Q: What does PBEsol give for spinel lithium orthomolybdate?
A: The static dielectric constant ε0 is 10.8.
When Li2MoO4 (rhombohedral R-3) is measured, the static permittivity is 5.61 (ceramic, microwave frequency, cold sintered, 95.7% dense).

Task: estimate the WC result for Ge4MoTi (P4/mmm).
Answer: calculated bandgap energy 0.00 eV

Q: What does EAM (force field) give for B11 AgZr (remark: doubtful: it relaxed to a cell whose proportions differ from the given one's by over 8%)?
A: The cell volume per atom is 20.4 A^3/atom.
In the lab, it shows a volume of 19.85 Å³/atom (diffraction).

Q: What does WC give for zinc-blende boron monophosphide (F-43m) (-1.5% biaxial strain in the (001) plane)?
A: The cell volume per atom is 11.6 A^3/atom.
In the lab, unstrained BP (F-43m) shows a volume of 11.77 Å³/atom (diffraction).